Calculated properties

Within r²SCAN, the ordered Ga0.5Al0.5Sb0.5As0.5 (11-20) surface [R3m, No. 160] (t_film = 8.3 Å) is found to have an electron affinity of 4.02 eV.
Within HSE06@PBE, the (111) surface of K2PdCl6 [Fm-3m] (11.5 Å film) is found to have a calculated direct band gap of 2.551 eV.
Sc2Ge2S5 [P-3m1] was studied in LDA, where its calculated energy gap equals 0.71 eV.
The (100) surface of Ga3PAs2 [Pmn21] (7.9 Å film) was studied in PET-MAD-S 1.6+D3(BJ) (machine-learned potential), where its surface energy equals 0.88 J/m^2.
Within PBE, a tantalum dopant on a titanium site (Ta(Ti)) in Al2Pt2CoTi [Amm2, No. 38] (1 out of 6) (remark: doubtful) is found to have a total magnetization of the cell of 2.037 Bohr magnetons.
Within r²SCAN, the magnesium germanium phosphide (010) surface [Pna2_1, No. 33] (t_film = 12.2 Å) is found to have an avg. NN distance r_NN of 2.343 Å, a distance between the top and bottom atomic planes of the slab of 10.89 Å and a shortest interatomic distance d_min of 2.184 Å.
Within HSE06@PBE, the aluminum antimonide (110) surface [F-43m, No. 216] (t_film = 4.4 Å) is found to have a calculated direct band gap of 2.195 eV. When bulk AlSb (F-43m) is measured, the smallest direct gap is 2.15 eV.
tungsten tetraboride [Immm, No. 71] (at a (001) biaxial strain of +1.5%) was studied in r²SCAN, where its density of states N(E) averaged over approximately E_F ± 0.4 eV equals 0.096 states/eV per atom.
L12 TiNi3 [Pm-3m] was studied in MACE-MPA-0 (machine-learned potential), where its volume equals 11.8 Å3/atom. In the lab, TiNi3 (P63/mmc) shows a volume of 11.67 Å³/atom (diffraction).
NbTiO4 [F222, No. 22] was studied in MACE-MPA-0 (machine-learned potential), where its volume equals 12.5 Å3/atom.
An atomically thin sheet of W3NbS8 [Cm, No. 8] (2L) was studied in rev-vdW-DF2, where its density of states N(E) averaged over approximately E_F ± 0.2 eV equals 0.331 states/eV per atom.
Within r²SCAN+rVV10, NbMnBr6 [P-31m, No. 162] is found to have a maximum local spin moment of 4.393 Bohr magnetons.
Within HSE06@PBE, the (001) surface of rock-salt NaF [Fm-3m] (11.7 Å film) is found to have a calculated energy gap of 7.68 eV. Experimentally, bulk NaF (Fm-3m) has a band gap of 11.5 eV.
Within HSE06@PBE, pyrite-type magnesium ditelluride is found to have a calculated largest eigenvalue gap in the neighborhood of the Fermi level of 1.764 eV and a calculated energy of the lowest unoccupied state relative to the highest occupied state of 1.764 eV.
the PdTiSi2 (010) surface [P2_1/m, No. 11] (t_film = 3.5 Å) was studied in BLYP, where its density of states N(E) averaged over approximately E_F ± 0.2 eV equals 0.747 states/eV per atom.
the δ-titanium nitride (001) surface (t_film = 10.6 Å) was studied in rev-vdW-DF2, where its E_vac − E_F equals 3.17 eV. Experiment gives TiN (Fm-3m) a work function of 4.7 eV.
Fe3Mn3Sb2P [P-6, No. 174] was studied in revTPSS (remark: doubtful: it includes the strain energy of another functional's geometry), where its formation enthalpy equals -0.12 eV per atom.
Within r²SCAN, ordered CsCdI2.5Br0.5 [I4/mmm, No. 139] (remark: doubtful: the cell and its end members may not have kept one structure) is found to have a ΔE_mix vs. Pm-3m CsCdBr3 and Pm-3m CsCdI3 of 6.344 meV/atom.
ordered Al1.5Ga0.5P0.5Sb0.5Bi [Cm, No. 8] was studied in PET-MAD-S 1.6 (machine-learned potential), where its K_0 equals 53 GPa.
Within GLLB-SC, a sheet of WSSe [R3m] (3 layers) is found to have a calculated direct band gap of 0.826 eV. Measurements on WSSe (alloy, P63/mmc) find an optical gap of 1.77 eV (1 layer, micro-photoluminescence peak).
Within PBE, PbSi3C3Sn [Pm, No. 6] is found to have a density of states N(E) averaged over approximately E_F ± 0.4 eV of 0.176 states/eV per atom.
ordered Hf2.5Zr0.5CN2 [Cmmm, No. 65] was studied in PBE, where its ρ equals 12.22 g/cm³, its avg. NN distance r_NN equals 2.275 Å, its a equals 4.578 Å, its b equals 13.79 Å, its c-axis lattice parameter equals 4.577 Å and its average distance between Zr and its 6 nearest neighbours equals 2.310 Å.
Within PBEsol, PbNi4CaSi2 [P-6m2, No. 187] is found to have a density of states N(E) averaged over approximately E_F ± 0.4 eV of 0.589 states/eV per atom.
the diamond-cubic germanium (111) surface (16.4 Å layer with hydrogen surface passivation) was studied in PBEsol, where its calculated direct band gap equals 0.262 eV.